When Mg2PdAl (P4/mmm) is calculated with SevenNet-0 (machine-learned potential), the shear modulus (Hill average) is 30.94 GPa, the Young's modulus (Hill average) is 83.43 GPa, the elastic constant C11 is 117.9 GPa, the elastic constant C12 is 76.43 GPa, the elastic constant C13 is 79.78 GPa and the elastic constant C33 is 117.8 GPa.
When LiRbTe$_2$Zn (No. 119) is calculated with PET-OMAD-S (machine-learned potential), the shear modulus (Hill average) is 13.27 GPa, the Young's modulus (Hill average) is 33.45 GPa, the elastic constant C11 is 53.78 GPa, the elastic constant C12 is 8.85 GPa, the elastic constant C13 is 12.93 GPa and the elastic constant C33 is 35.00 GPa.
When InSbTe$_2$ (No. 227) is calculated with PET-OMAD-S (machine-learned potential), the shear modulus (Hill average) is 17.62 GPa, the Young's modulus (Hill average) is 45.23 GPa, the highest zone-centre vibration of the computed cell is 128.1 cm⁻¹, the energy relative to the R-3m order is 0.008 meV/atom, the Poisson's ratio (Hill average) is 0.284 and the longitudinal speed of sound in a polycrystal is 2.955 km/s.
We ran MACE-MPA-0 (machine-learned potential) on Ni$_2$Ti$_2$Zn$_3$ (No. 12) and found that its shear modulus (Hill average) is 44.46 GPa, its Young's modulus (Hill average) is 118.0 GPa, its Poisson's ratio (Hill average) is 0.327, its longitudinal speed of sound in a polycrystal is 4.995 km/s, its transverse speed of sound in a polycrystal is 2.534 km/s and its elastic Debye temperature is 350.7 K.
We ran MACE-MPA-0 (machine-learned potential) on CuFe$_4$Ge$_2$Ir (No. 115) and found that its shear modulus (Hill average) is 44.05 GPa, its Young's modulus (Hill average) is 120.7 GPa, its elastic constant C11 is 191.3 GPa, its elastic constant C12 is 122.8 GPa, its elastic constant C13 is 147.1 GPa and its elastic constant C33 is 176.2 GPa.
We ran PET-OMat-S (machine-learned potential) on La3YAu4Pb4 (C2/m) and found that its shear modulus (Hill average) is 25.68 GPa, its Young's modulus (Hill average) is 67.20 GPa, its Poisson's ratio (Hill average) is 0.308, its longitudinal speed of sound in a polycrystal is 2.934 km/s, its transverse speed of sound in a polycrystal is 1.545 km/s and its elastic Debye temperature is 170.8 K.
When tetragonal InSe$_2$Tl is calculated with DFT (PBEsol), the shear modulus (Hill average) is 14.84 GPa, the Young's modulus (Hill average) is 38.22 GPa, the elastic constant C11 is 46.30 GPa, the elastic constant C12 is 17.93 GPa and the elastic constant C13 is 17.52 GPa. Experimentally, it has a C11 of 42.11 GPa (single crystal, ultrasonic pulse-echo overlap), a C12 of 12.59 GPa (single crystal, ultrasonic pulse-echo overlap) and a C13 of 8.93 GPa (single crystal, ultrasonic pulse-echo overlap).
We ran PET-MAD-S 1.6 (machine-learned potential) on BiCdPSr$_2$ (No. 123) and found that its shear modulus (Hill average) is 21.29 GPa, its Young's modulus (Hill average) is 53.35 GPa, its elastic constant C11 is 82.41 GPa, its elastic constant C12 is 6.81 GPa, its elastic constant C13 is 15.07 GPa and its elastic constant C33 is 86.36 GPa.
When LiNbPt$_2$ (No. 123) is calculated with MACE-MPA-0 (machine-learned potential), the shear modulus (Hill average) is 70.00 GPa, the Young's modulus (Hill average) is 178.2 GPa, the elastic constant C11 is 236.8 GPa, the elastic constant C12 is 85.71 GPa, the elastic constant C13 is 93.85 GPa and the elastic constant C33 is 167.4 GPa.
When BiIn2As (P-4m2) is calculated with SevenNet-0+D3(BJ) (machine-learned potential), the shear modulus (Hill average) is 8.99 GPa, the Young's modulus (Hill average) is 25.17 GPa, the elastic constant C11 is 53.64 GPa, the elastic constant C12 is 32.38 GPa, the elastic constant C13 is 37.15 GPa and the elastic constant C33 is 55.84 GPa.
When GeMg$_2$S$_4$ (No. 227) is calculated with DFT (r2SCAN), the shear modulus (Hill average) is 41.81 GPa, the Young's modulus (Hill average) is 106.5 GPa, the elastic constant C11 is 119.7 GPa, the elastic constant C12 is 57.56 GPa and the elastic constant C44 is 51.01 GPa.
We ran PET-MAD-S 1.6 (machine-learned potential) on KP$_6$Rb (No. 124) and found that its shear modulus (Hill average) is 6.18 GPa, its Young's modulus (Hill average) is 14.98 GPa, its highest zone-centre vibration of the computed cell is 836.0 cm⁻¹, its energy relative to the I422 order is -1.720 meV/atom, its Poisson's ratio (Hill average) is 0.212 and its longitudinal speed of sound in a polycrystal is 2.926 km/s.